DFT results

Within HISS, a (10-10) thin film of triberyllium dinitride (Be3N2) (about 7 Å thick, with Mg for the outermost Be) is found to have a computed smallest direct gap of 2.123 eV.
Within HISS, the (001) surface of LaVO4 (I41/a) (5.9 Å film) is found to have a computed smallest direct gap of 5.751 eV.
Within PBEsol+D3, SrCaMgAsSb (Cmc21) is found to have a computed smallest direct gap of 1.116 eV.
Within HSE06, BaCdOS(11-20) (P63mc) (8.3 Å film) is found to have a computed smallest direct gap of 3.183 eV.
Within HSE06, MgCu2SiSe3Te(0 1 0) (Cm) (4.1 Å film) is found to have a computed smallest direct gap of 2.616 eV.
K2CdSnS4(1 0 0) (C2) (14.2 Å film) was studied in HSE06, where its computed smallest direct gap equals 2.893 eV.
Within N12-SX, LaTlSSe (R3m) is found to have a computed smallest direct gap of 3.161 eV.
The (100) surface of In2GaAs3 (Cmc21) (12.3 Å film) was studied in r²SCAN+D3(BJ), where its computed smallest direct gap equals 1.181 eV.
In experiments on bulk ZnSe (F-43m), the band gap is 2.8 eV (bulk). The (1 0 1) face of zinc(II) selenide (ZnSe) (P42/mnm) (10.4 Å film) was studied in HSE06, where its computed smallest direct gap equals 2.949 eV.
Experiment gives bulk GeS (Pnma) a smallest direct gap of 1.6 eV (single crystal, room-temperature absorption). Within r²SCAN+rVV10, a 2D sheet of orthorhombic germanium(II) sulfide (1 layer) is found to have a computed smallest direct gap of 1.958 eV.
Within HSE06, NaAgF2(1 0 0) (C2/m) (5.4 Å film) is found to have a computed smallest direct gap of 4.459 eV.
Within vdW-DF3-opt1, La2STe2(0 1 0) (Cmc21) (8.8 Å film) is found to have a computed smallest direct gap of 1.367 eV.
In the lab, ZnMoO4 (P2/c) shows a band gap of 3.22 eV (wolframite). ZnMoO4 (P2/c) was studied in HISS, where its computed smallest direct gap equals 4.468 eV.
Zn5S2SeTe2 (I-4m2) was studied in PBEsol, where its computed smallest direct gap equals 0.977 eV.
A 2D sheet of boron monoselenide (BSe) (P-3m1) (1 layer) was studied in r²SCAN+D3(BJ), where its computed smallest direct gap equals 3.674 eV.
Within HISS+SOC, Sr2YSbO6(0 1 0) (P21/c) (11.7 Å film) is found to have a computed smallest direct gap of 4.606 eV.
Within HSE06, Cd3Hg2SeTe4(11-20) (R3m) (9.1 Å film) is found to have a computed smallest direct gap of 1.738 eV.
Within PBEsol, the (11-20) surface of LiAuC2 (P-6m2) (13.1 Å film) is found to have a computed smallest direct gap of 0.937 eV.
Within HSE06, a (100) thin film of HgZnSe2 (about 11 Å thick ({10-10} on the underlying hexagonal axes), with S for the outermost Se) is found to have a computed smallest direct gap of 1.861 eV.
PdSeICl (P-1) was studied in HSEsol, where its computed smallest direct gap equals 1.510 eV.
Within HSE06+D3, CaBi2S4 (R-3m) is found to have a computed smallest direct gap of 1.999 eV.
Within HISS, GaAl4As3Sb2(1 0 0) (I-4m2) (6.2 Å film) is found to have a computed smallest direct gap of 1.022 eV.
Within HSE06, FrZnI3 (Cmc21) is found to have a computed smallest direct gap of 4.112 eV.
In experiments on bulk SiC (3C, F-43m), the smallest direct gap is 6.0 eV (298 K). A 2D sheet of carborundum (SiC) (R3m) (3 layers) was studied in HSE06, where its computed smallest direct gap equals 2.659 eV and its reciprocal of the direction-averaged inverse hole effective mass equals 0.976 m_0.